tetragonal Sr2NiSeO6 (I4/m), on the lattice of Sr2NiTeO6 by r2SCAN+rVV10 → magnetic moment per atom 0.20 μB/atom
Ir3Co4Rh (P4mm), at 3 GPa by DFT-PBEsol → magnetic moment per atom 0.69 μB/atom
cubic Cs2RbCoO6 (Fm-3m) by DFT-PBEsol → magnetic moment per atom 0.60 μB/atom
monoclinic CrRh2Se4 (C2/m), spins parallel by TM → magnetic moment per atom 0.47 μB/atom
monoclinic Ti3RhCo4Ir4 (P2/m) by DFT-HSE06 → magnetic moment per atom 0.63 μB/atom
tetragonal Ti4CoPd (P4/mmm) by DFT-r2SCAN → magnetic moment per atom 0.09 μB/atom
tetragonal FePbGe (P4/mbm) by DFT-PBEsol → magnetic moment per atom 0.54 μB/atom
rhombohedral Mg2RuFeO6 (R3), R3 order with 100% unlike pairs by DFT-r2SCAN (remark: doubtful: the run may have ended in a false, metastable or unconverged electronic or spin state) → magnetic moment per atom 0.40 μB/atom
MoCo5PtAl (Amm2) by SOGGA → magnetic moment per atom 0.44 μB/atom
SmCo3B (Pm-3m), on the lattice of SmRh3B by WC (remark: doubtful) → magnetic moment per atom 0.80 μB/atom
monoclinic Cr7S8 (C2/m), on the lattice of Cr7Se8 by DFT-r2SCAN → magnetic moment per atom 1.73 μB/atom
tetragonal Pu3Si2 (P4/mbm) by DFT-r2SCAN → magnetic moment per atom 3.45 μB/atom
CrRuP (Pnma), +1.6% biaxial strain in the (001) plane by DFT-HSE06 → magnetic moment per atom 0.00 μB/atom
orthorhombic CeCuHf2N4 (Cmcm), +2.4% biaxial strain in the (001) plane by DFT-PBEsol → magnetic moment per atom 0.06 μB/atom
tetragonal UGeSe (I4/mmm) by LDA+SOC → magnetic moment per atom 0.38 μB/atom
monoclinic Co3AlNi4 (P2/m) by DFT-HSE06 → magnetic moment per atom 1.05 μB/atom
hexagonal URhIn (P-62m), +1.5% biaxial strain in the (0001) plane by MS0 → magnetic moment per atom 0.61 μB/atom
rhombohedral Rh3Co2 (R-3m) by optB86b-vdW → magnetic moment per atom 0.72 μB/atom
U2NiZnSn2 (P-6m2), +1% biaxial strain in the (0001) plane by vdW-DF-cx → magnetic moment per atom 0.84 μB/atom
rhombohedral GdNiO2 (R-3m) by MGGAC → magnetic moment per atom 1.50 μB/atom
Fe2NiB (I-4), +4.5% uniaxial strain along [100], other dimensions held by DFT-PBEsol → magnetic moment per atom 1.05 μB/atom
TaCo (R-3m) by HISS (remark: doubtful: it relaxed to a cell whose proportions differ from the given one's by over 8%) → magnetic moment per atom 0.94 μB/atom
trigonal RbCrS2O8 (P-3), +2.4% shear strain between [0001] and [1-100] by DFT-PBEsol → magnetic moment per atom 0.25 μB/atom; vs experimental value: unstrained RbCrS2O8 (P-3): saturation moment per atom 0.25 μB (powder, 1.8 K, magnetisation against field)
Sr2UMnO6 (Fm-3m) by EV93 → magnetic moment per atom 0.50 μB/atom